Calculated properties

compound; symmetry; system; theory; remark; result; experimental value
rutile magnesium difluoride; P42/mnm, No. 136; -3.6% (001) biaxial strain, out-of-plane dimension fixed; PBEsol; -; "mean electronic relative permittivity 2.059; long-wavelength refractive index (mean over directions) 1.435; birefringence (extraordinary less ordinary index) 0.017"; "unstrained MgF2 (P42/mnm): refractive index 1.378 (293 K), size of the birefringence 0.012 (single crystal, green light, optically positive); unstrained MgF2 (rutile, P42/mnm): electronic permittivity 1.91"
defect chalcopyrite mercury selenogallate; I-4, No. 82; under uniaxial strain of +1.5% in the [001] direction, other dimensions fixed; PBEsol; doubtful; "mean electronic relative permittivity 9.000; long-wavelength refractive index (mean over directions) 3.000"; -
zinc-blende cadmium monosulfide; -; -1% [001] uniaxial strain; PBEsol; doubtful; "mean electronic relative permittivity 6.478; long-wavelength refractive index (mean over directions) 2.545"; "unstrained CdS (hawleyite, F-43m): refractive index 2.5 (at 589 nm); unstrained CdS (zincblende, F-43m): electronic permittivity 5.27"
trigonal CdZn2SSe2; P3m1, No. 156; external pressure of 1 GPa; PBEsol; doubtful; mean electronic relative permittivity 7.094; -
orthorhombic LaYAl2O6; Imm2, No. 44; -; PBEsol; -; "mean electronic relative permittivity 4.508; long-wavelength refractive index (mean over directions) 2.123"; -
trigonal ordered Sc0.5In0.5N; P3m1, No. 156; (0001)-plane biaxial strain: +3.6%; PBE; doubtful; "mean electronic relative permittivity 7.469; long-wavelength refractive index (mean over directions) 2.733"; -
SrTiO3; Amm2; +0.8% uniaxial strain along [100]; PBEsol; doubtful: the cell may not be fully relaxed; mean electronic relative permittivity 6.283; unstrained SrTiO3 (Pm-3m): electronic permittivity 6.1 (from refractive index squared)
LiAuCl2; P3m1; -; PBE; doubtful; mean electronic relative permittivity 3.782; -
zinc-blende AlAs; F-43m; at 4 GPa; PBE+D3(BJ); -; mean electronic relative permittivity 9.146; AlAs (F-43m) at ambient pressure: electronic permittivity 8.16
rock-salt rubidium fluoride; -; -; LDA; -; "mean electronic relative permittivity 2.232; long-wavelength refractive index (mean over directions) 1.494; birefringence (extraordinary less ordinary index) 0.000"; electronic permittivity 1.9 (NaCl type, infrared reflectivity oscillator fit), refractive index 1.394 (at 750 nm)
alpha-HgI2; P42/nmc; +2.4% biaxial strain in the (001) plane, other dimensions held; PBE+D3(BJ); doubtful; "mean electronic relative permittivity 6.061; long-wavelength refractive index (mean over directions) 2.462"; unstrained HgI2 (P42/nmc): refractive index 2.45 (at 589 nm, lower of two listed values)
trigonal PbSi3C4; P3m1, No. 156; -; PBE; doubtful; mean electronic relative permittivity 8.888; -
tetragonal Y2ScInN4; I-4m2, No. 119; (001)-plane biaxial strain: +1.5%; PBE; doubtful; mean electronic relative permittivity 10.07; -
tetragonal Li2Be2GeS; P4mm, No. 99; -; PBE; doubtful; mean electronic relative permittivity 9.437; -
hexagonal PbFCl; P63/mmc, No. 194; under uniaxial strain of +1% in the [0001] direction, other dimensions fixed; PBE; -; "mean electronic relative permittivity 4.505; long-wavelength refractive index (mean over directions) 2.122; birefringence (extraordinary less ordinary index) 0.004"; unstrained PbFCl (P4/nmm): refractive index 2.15 (single crystal, at 420 nm)
orthorhombic ordered Ge0.5Sn0.5O2; Cmmm, No. 65; -; PBEsol; doubtful; "mean electronic relative permittivity 4.647; long-wavelength refractive index (mean over directions) 2.156"; -
cubic BaCaHfTiO6; F-43m, No. 216; -; PBE; -; mean electronic relative permittivity 5.359; -
cubic BAs; F-43m; -; LDA; -; "mean electronic relative permittivity 9.647; long-wavelength refractive index (mean over directions) 3.106; birefringence (extraordinary less ordinary index) 0.000"; refractive index 3.04 (at 908 nm, Fabry-Perot interference)
aluminium nitride; -; -; LDA; -; "mean electronic relative permittivity 4.530; long-wavelength refractive index (mean over directions) 2.128; birefringence (extraordinary less ordinary index) 0.051"; electronic permittivity 4.6, refractive index 2.2
β-trisilicon tetranitride; P63/m, No. 176; (0001)-plane biaxial strain: -2.4%; RPBE; -; mean electronic relative permittivity 4.196; unstrained Si3N4 (P63/m): electronic permittivity 4
tetragonal CsKCdSe2; P-4m2, No. 115; -; LDA; doubtful; "mean electronic relative permittivity 5.657; long-wavelength refractive index (mean over directions) 2.378"; -
rutile-type silicon(IV) oxide; -; -; PBEsol; -; "mean electronic relative permittivity 3.466; long-wavelength refractive index (mean over directions) 1.862; birefringence (extraordinary less ordinary index) 0.048"; "refractive index 1.8 (stishovite, at 589 nm, single value), size of the birefringence 0.027 (stishovite, at 589 nm, uniaxial positive); SiO2 (amorphous): electronic permittivity 2.098 (extrapolated from visible refractive index, refractive index dispersion)"
AgAlO2; P63/mmc; -; PBE; -; "mean electronic relative permittivity 5.832; long-wavelength refractive index (mean over directions) 2.415; birefringence (extraordinary less ordinary index) -0.155"; -
rorisite (CaFCl); P4/nmm; at 5 GPa; LDA; -; "mean electronic relative permittivity 3.277; long-wavelength refractive index (mean over directions) 1.810; birefringence (extraordinary less ordinary index) -0.034"; CaFCl (P4/nmm) at ambient pressure: refractive index 1.635 (at 589 nm, along c)